Experimentally, bulk GeBiSbTe4 (trigonal, R-3m) has a band gap of 0.2 eV. We ran LDA on a sheet of GeBiSbTe4 [Cm] (1 layer) and found that its calculated band-gap energy is 0.34 eV.

In the lab, Al2O3 (phase not stated) shows an electron affinity of 1.92 eV. We ran r²SCAN on a (110)-oriented theta-Al2O3 surface (5.7 Å film) and found that its E_vac − E_CBM is 2.87 eV.

We ran PBEsol on a (001)-oriented GaGdO3 surface [C2/m] (17.3 Å film) and found that its net spin moment is 1.40 μB/atom.

We ran HSE06@PBE on a (110)-oriented zinc-blende GeSi surface (15.7 Å film, hydrogen-capped) and found that its calculated smallest valence-to-conduction band gap at the same k-point is 1.448 eV.

We ran PBE on a (11-20)-oriented CuLiS surface [P6_3/mmc] (3.9 Å film) and found that its E_vac − E_CBM is 1.80 eV.

Experiment gives SiO2 (P43212) a volume of 14.36 Å³/atom (301 K, diffraction). We ran Vashishta (force field) on alpha-cristobalite SiO2 [P43212] and found that its mean atomic volume is 13.5 Å³/atom.

We ran PBE on Br3CsMg [P6_3/mmc] and found that its calculated band-gap energy is 4.04 eV.

We ran PBE on Pd_Cu in Al5CuMoW [P4/mmm] (1 in 4) and found that its DOS within ~0.4 eV of E_F is 0.268 states/eV per atom.

When C3Si5 [P-43m] is calculated with PBEsol, the mean atomic volume is 12.5 Å³/atom.

We ran PET-OMat-S (machine-learned potential) on neutral Be_Ni in Be4NiSi [F-43m] (24-atom cell, from the pure elements) and found that its formation energy is 2.06 eV.

We ran PBEsol on GaIn4P5 [Imm2] and found that its lowest optical phonon frequency at Γ (imaginary shown as negative) is 56.06 1/cm.

When B20 RhSn is calculated with PBEsol, the formation enthalpy is -0.51 eV atom⁻¹.